First-principles data

L12 PtNi$_3$ was studied in DFT-PBEsol, where its a-axis lattice constant equals 3.599 angstrom, its ρ$_{calc}$ equals 13.22 g/cm^3, its nearest-neighbor distance averaged over all atoms equals 2.545 angstrom and its closest atom–atom distance equals 2.545 angstrom. When it is measured, a = 3.646 Å (295 K). Within DFT (r2SCAN), Zr$_{15}$TiCo$_8$ (Imm2, orthorhombic) is found to have an a-axis lattice constant of 8.853 angstrom, a b lattice parameter of 11.06 angstrom and a c lattice constant of 8.891 angstrom. Eu substituting for Sr (14-fold site) in Sr5Bi3 (P63/mcm) (1 in 20) was studied in DFT-PBEsol, where its a-axis lattice constant equals 9.623 angstrom, its c lattice constant equals 7.367 angstrom, its mean distance between the dopant and its 14 nearest neighbours equals 3.761 angstrom and its volumetric strain based on volume per atom equals -0.782 %. Sn substituting for Ga in LaRh2GaGe (I4mm) (1 in 5) was studied in DFT (r2SCAN), where its a-axis lattice constant equals 4.256 angstrom, its c lattice constant equals 10.56 angstrom, its mean distance between the dopant and its 5 nearest neighbours equals 2.636 angstrom and its volumetric strain based on volume per atom equals 1.760 %. Mo$_5$CrC$_6$ (Imm2, orthorhombic) was studied in DFT (r2SCAN), where its a-axis lattice constant equals 2.887 angstrom, its b lattice parameter equals 16.70 angstrom and its c lattice constant equals 4.990 angstrom. Within DFT (r2SCAN), MgZr$_3$Pt$_2$PdIn$_2$ (Amm2, orthorhombic) is found to have an a-axis lattice constant of 3.557 angstrom, a b lattice parameter of 13.16 angstrom, a c lattice constant of 7.405 angstrom, a ρ$_{calc}$ of 9.813 g/cm^3, a nearest-neighbor distance averaged over all atoms of 2.727 angstrom and a closest atom–atom distance of 2.590 angstrom. Within DFT (r2SCAN), K$_3$WO$_3$F$_3$ (R3, rhombohedral) is found to have an a-axis lattice constant of 6.230 angstrom and a c lattice constant of 15.25 angstrom. Sb substituting for Se in Cu3PSe4 (P-43m) (1 in 16) was studied in DFT (r2SCAN), where its a-axis lattice constant equals 5.501 angstrom, its mean distance between the dopant and its 4 nearest neighbours equals 2.517 angstrom and its volumetric strain based on volume per atom equals 1.508 %. The point defect Fe$_{Ir}$ (4-fold site) in Mg$_2$Ir$_5$AlB$_2$ (P4/mbm, tetragonal) (1-in-20 replacement) was studied in DFT (r2SCAN), where its a-axis lattice constant equals 9.360 angstrom, its c lattice constant equals 2.925 angstrom, its mean distance between the dopant and its 4 nearest neighbours equals 2.198 angstrom and its volumetric strain based on volume per atom equals -0.397 %. La$_8$AuZn$_2$ (C2/m, monoclinic) was studied in DFT (r2SCAN), where its a-axis lattice constant equals 18.84 angstrom, its b lattice parameter equals 5.349 angstrom, its c lattice constant equals 6.957 angstrom, its ρ$_{calc}$ equals 6.937 g/cm^3, its nearest-neighbor distance averaged over all atoms equals 3.111 angstrom and its conventional unit cell angle β equals 100.8 degrees. The point defect S$_{O}$ in AgNCO (R$\bar{3}$, rhombohedral) (1-in-6 replacement) was studied in hybrid DFT (HSE06), where its a-axis lattice constant equals 16.12 angstrom, its c lattice constant equals 5.821 angstrom, its average distance from the dopant site to its nearest neighbor equals 1.622 angstrom and its volumetric strain based on volume per atom equals 2.797 %. The point defect Zr$_{Hf}$ (site 4 of 4) in Hf$_4$TiV$_2$N$_7$ (R3m, rhombohedral) (8.33% Zr-doped) was studied in DFT-PBEsol (remark: doubtful), where its a-axis lattice constant equals 3.099 angstrom, its c lattice constant equals 52.14 angstrom, its mean distance between the dopant and its 6 nearest neighbours equals 2.253 angstrom and its volumetric strain based on volume per atom equals 0.370 %. Au$_5$Ga$_2$Ge$_2$ (C2/m, monoclinic) was studied in DFT (r2SCAN), where its a-axis lattice constant equals 12.93 angstrom, its b lattice parameter equals 3.788 angstrom and its c lattice constant equals 8.684 angstrom. The point defect Ga$_{Sn}$ in Si$_5$Ge$_4$Sn (Cm, monoclinic) (1-in-5 replacement) was studied in DFT (r2SCAN), where its a-axis lattice constant equals 13.17 angstrom, its b lattice parameter equals 3.956 angstrom, its c lattice constant equals 9.749 angstrom, its mean distance between the dopant and its 4 nearest neighbours equals 2.443 angstrom and its volumetric strain based on volume per atom equals -0.918 %. The point defect Zn$_{Sn}$ in HfPd$_9$Sn$_2$ (P4/mmm, tetragonal) (1-in-4 replacement) was studied in DFT (r2SCAN), where its a-axis lattice constant equals 3.980 angstrom, its c lattice constant equals 11.90 angstrom, its mean distance between the dopant and its 12 nearest neighbours equals 2.794 angstrom and its volumetric strain based on volume per atom equals -1.421 %. Within DFT (r2SCAN), Pd$_3$Au$_{12}$In (P4/mmm, tetragonal) is found to have an a-axis lattice constant of 4.103 angstrom and a c lattice constant of 16.33 angstrom.